{"compound": "MgHgZn2S4", "space_group": "R3m", "system": "biaxially strained by -2.4% in the (0001) plane", "method": "hybrid DFT (HSE06)", "calculated minimum direct band gap [eV]": 1.909, "E_strain [meV atom⁻¹]": 9.681, "average of the two in-plane principal stresses (tension taken as positive) [GPa]": -2.992}
{"compound": "HfZrTi2N4", "space_group": "Pmm2", "method": "PET-MAD-S 1.6 (machine-learned potential)", "volume per atom [A^3/atom]": 10.7}
{"compound": "BaMn2Sb2", "space_group": "I4/mmm", "lab value": "band gap 0.41 eV (tetragonal ThCr2Si2-type, four-probe electrical resistivity)", "method": "PBEsol+SOC", "remark": "not the ground state", "calculated VBM–CBM gap [eV]": 0.00}
{"compound": "Zr4SeS", "space_group": "P-6m2", "method": "revTPSS", "E_form [eV atom⁻¹]": -1.04}
{"compound": "CuZnHgBS4", "space_group": "I-4", "method": "hybrid DFT (HSE06)", "volume per atom [A^3/atom]": 18.0}
{"compound": "Ga3AlSb3As", "space_group": "Cm", "method": "r2SCAN-L", "calculated VBM–CBM gap [eV]": 0.54}
{"compound": "TiZnGe", "space_group": "P-6m2", "method": "SevenNet-l3i5 (machine-learned potential)", "E_form [eV atom⁻¹]": -0.28}
{"compound": "InAl2As3", "space_group": "Imm2", "method": "DFT (PBEsol)", "hole eff. mass (directional harmonic avg.) [mₑ]": 0.174, "Hill-averaged shear modulus G_H [GPa]": 34.82, "Young's modulus E in the Hill approximation [GPa]": 88.95, "Poisson's ratio (Hill)": 0.277, "calculated Vickers hardness (empirical relation) [GPa]": 5.258}
{"compound": "ScZn2", "space_group": "P-62m", "method": "SevenNet-0 (machine-learned potential)", "remark": "doubtful: it relaxed to a cell whose proportions differ from the given one's by over 8%; without LO-TO splitting", "maximum zone-center phonon frequency (no LO-TO splitting) [cm-1]": 175}
{"compound": "MnPbAl2", "space_group": "I4/mmm", "method": "hybrid DFT (HSE06)", "net spin moment [μ_B/atom]": 1.04}
{"compound": "Heusler ScCu2In", "space_group": "Fm-3m", "system": "-1% biaxial strain in the (001) plane", "lab value": "unstrained ScCu2In (Fm-3m): volume 16.09 Å³/atom (diffraction)", "method": "MS-PBEl", "volume per atom [A^3/atom]": 16.1}
{"compound": "Sr2AuAs", "space_group": "R-3m", "method": "PET-MAD-S 1.6 (machine-learned potential)", "Hill-averaged shear modulus G_H [GPa]": 18.52, "Young's modulus E in the Hill approximation [GPa]": 46.10, "total energy with respect to the Fm-3m structure [meV atom⁻¹]": 26.22, "Poisson's ratio (Hill)": 0.245, "longitudinal wave velocity of the polycrystalline aggregate [km s⁻¹]": 3.103, "transverse wave speed c_T in a polycrystalline solid [km s⁻¹]": 1.804}